First-principles data

PBE predicts that rock-salt hafnium nitride (Fm-3m, cubic) (remark: without LO-TO splitting) has a highest optical phonon frequency at Γ of 486 cm⁻¹.

PBEsol predicts that ordered Mg₀.₇₅Zn₀.₂₅Se (R-3m, rhombohedral) (remark: without LO-TO splitting) has a highest optical phonon frequency at Γ of 327 cm⁻¹.

PBEsol gives InAlO₃ (P6₃/mmc, hexagonal) (remark: without LO-TO splitting) a highest optical phonon frequency at Γ of 763 cm⁻¹.

MACE-MPA-0 (machine-learned potential) gives TiTaC2 (P4/mmm) (+2% uniaxial strain along [100]) (remark: without LO-TO splitting) a highest optical phonon frequency at Γ of 586 cm⁻¹.

PET-OMat-S (machine-learned potential) predicts that a 2D slab of GeBi₂Te₄ (remark: without LO-TO splitting) has a highest optical phonon frequency at Γ of 150 cm⁻¹.

MACE-MPA-0 (machine-learned potential) gives KBiHf₂O₆ (Pmm2, orthorhombic) (remark: without LO-TO splitting) a highest optical phonon frequency at Γ of 733 cm⁻¹.

MACE-MPA-0 (machine-learned potential) gives MgCdZn2Te4 (P-4m2) (remark: without LO-TO splitting) a highest optical phonon frequency at Γ of 258 cm⁻¹.

r²SCAN predicts that ThGa₂ (P6/mmm, hexagonal) (remark: without LO-TO splitting) has a highest optical phonon frequency at Γ of 265 cm⁻¹.

In the lab, BaTiO3 (tetragonal perovskite, P4mm) shows a highest zone-centre phonon of 520 cm⁻¹ (powder, 300 K, Raman spectroscopy). PBEsol gives cubic barium titanate (remark: without LO-TO splitting) a highest optical phonon frequency at Γ of 464 cm⁻¹.

PBEsol gives titanium orthosilicate (Cmmm, orthorhombic) (-0.75% isotropic strain within the (001) plane) (remark: without LO-TO splitting) a highest optical phonon frequency at Γ of 864 cm⁻¹.

When unstrained CaS (Fm-3m) is measured, the highest zone-centre phonon is 232 cm⁻¹ (infrared spectroscopy). PET-OMat-S (machine-learned potential) predicts that rock-salt CaS (Fm-3m) (+1.2% biaxial strain in the (111) plane) (remark: without LO-TO splitting) has a highest optical phonon frequency at Γ of 209 cm⁻¹.

LDA predicts that RuTi (Pm-3m, cubic) (keeping the RuZr lattice) (remark: without LO-TO splitting) has a highest optical phonon frequency at Γ of 134 cm⁻¹.

CHGNet 0.3.0+D3(BJ) (machine-learned potential) gives CrF2 (P21/c) (+1.2% biaxial strain in the (100) plane) (remark: without LO-TO splitting) a highest optical phonon frequency at Γ of 382 cm⁻¹.

Stillinger-Weber (force field) gives ordered Cd₀.₇₅Zn₀.₂₅Se (Pm, monoclinic) (remark: without LO-TO splitting) a highest optical phonon frequency at Γ of 304 cm⁻¹.

PBE gives Ag2ZnSnS4 (I-42m) (+1.8% shear strain between [110] and [001]) (remark: without LO-TO splitting) a highest optical phonon frequency at Γ of 315 cm⁻¹.

SevenNet-l3i5 (machine-learned potential) gives ordered Ca₀.₅Sr₀.₅HfO₃ (Amm2, orthorhombic) (remark: without LO-TO splitting) a highest optical phonon frequency at Γ of 766 cm⁻¹.